{"compound": "ZnSiAsP", "space_group": "I212121", "method": "HSE", "calculated least direct gap [eV]": 1.89, "calculated band gap with spin-orbit coupling [eV]": 1.82, "density [g/cm³]": 4.07, "energy above competing phases [meV/atom]": 8}
{"compound": "AlAs3In4Se3", "space_group": "Pmm2", "method": "HSE", "calculated least direct gap [eV]": 1.06, "calculated band gap with spin-orbit coupling [eV]": 1.04, "density [g/cm³]": 5.05, "energy above competing phases [meV/atom]": 45}
{"compound": "Ga2S3", "space_group": "R-3m", "method": "HSE", "calculated least direct gap [eV]": 1.45, "lab value": "Ga2S3 (monoclinic, Cc): band gap 3.05 eV (single crystal, 300 K, thermoreflectance)"}
{"compound": "GeS", "space_group": "Cmcm", "method": "HSE", "calculated least direct gap [eV]": 0.71, "lab value": "GeS (Pnma): smallest direct gap 1.6 eV (single crystal, room-temperature absorption)"}
{"compound": "tetragonal MoO6Sr2Zn", "method": "HSE", "calculated least direct gap [eV]": 3.82}
{"compound": "NaDyW2O8", "space_group": "I-4", "method": "HSE", "remark": "4f levels left out", "calculated least direct gap [eV]": 5.42, "calculated band gap with spin-orbit coupling [eV]": 5.32}
{"compound": "Al9KMg4O36Si9", "space_group": "P1", "method": "HSE", "calculated least direct gap [eV]": 5.82}
{"compound": "lanthanum tin oxide La2SnO5", "space_group": "Pnma", "method": "HSE", "calculated least direct gap [eV]": 4.70, "calculated band gap with spin-orbit coupling [eV]": 4.61, "density [g/cm³]": 6.08, "energy above competing phases [meV/atom]": 34}